DFT results

According to r2SCAN+SOC, InGa2P2Sb in Cm has an atomic volume of 25 A^3/atom.

At the SG4 level, Ba2Ca4Sr3Mg3 in C2/m shows an atomic volume of 42 A^3/atom.

According to r2SCAN-L, antiperovskite La3AlC has an atomic volume of 28 A^3/atom.

At the HSE06 level, the lead tin sulfide Pb3SnS4 in P4/mmm shows an atomic volume of 26 A^3/atom.

At the PBEsol level, LiSb3O4I2 in Amm2 shows an atomic volume of 19 A^3/atom.

At the r2SCAN level, the scandium indium nitride Sc5InN6 in P2/m shows an atomic volume of 12 A^3/atom.

At the PBEsol level, the magnesium cadmium zinc selenide Mg2CdZnSe4 in Cm shows an atomic volume of 26 A^3/atom.

According to HSE06, LaCdAsO in P4/nmm has an atomic volume of 21 A^3/atom.

According to LDA+U, the magnesium zinc cadmium telluride MgZnCd2Te4 in Pm has an atomic volume of 31 A^3/atom.

At the HSE06 level, In5AsSb4 in Cm shows an atomic volume of 34 A^3/atom.

At the HSE06 level, the indium gallium telluride InGaTe in P3m1 shows an atomic volume of 28 A^3/atom.

At the GFN1-xTB (tight binding) level, GeSiC2 in P-6m2 (-0.5% axial strain in the [11-20] direction) shows an atomic volume of 18 A^3/atom.

According to r2SCAN, the Ag-Ga-Sn compound AgGaSn2 in P4/mmm has an atomic volume of 22 A^3/atom.

According to HSE06, the Ag-Cu-Al compound Ag2CuAl3 in P-3m1 has an atomic volume of 16 A^3/atom.

As measured, WB (I41/amd) has a volume of 10.27 Å³/atom (diffraction). According to PET-OMat-S (machine-learned potential), WB in P21/m has an atomic volume of 11 A^3/atom.

At the HSE06 level, the Mg-Lu compound Mg3Lu in Fm-3m shows an atomic volume of 24 A^3/atom.

According to PBEsol, the magnesium zinc oxide Mg3Zn2O5 in R-3m (+1.6% (0001) biaxial strain) has an atomic volume of 10 A^3/atom.

At the r2SCAN level, Ga3Al2AsSb4 in R3m (-1.6% axial strain in the [0001] direction) shows an atomic volume of 28 A^3/atom.

According to PBEsol, the magnesium beryllium cadmium telluride MgBe4CdTe6 in P3 has an atomic volume of 26 A^3/atom.

As measured, Na (P63/mmc) has a volume of 37.81 Å³/atom (5 K, diffraction). According to r2SCAN, hexagonal close-packed elemental sodium has an atomic volume of 38 A^3/atom.

According to r2SCAN, CuV2O6 in P-1 (+0.5% uniaxial strain along [001]) has an atomic volume of 12 A^3/atom.

According to HSE06, Cu2GeS2Te in Imm2 (+1% axial strain in the [010] direction) has an atomic volume of 21 A^3/atom.

According to MACE-MPA-0 (machine-learned potential), the strontium magnesium bromide SrMgBr2 in R-3m has an atomic volume of 51 A^3/atom.

According to MACE-MPA-0 (machine-learned potential), the V-Mn-In compound VMnIn in I4mm has an atomic volume of 15 A^3/atom.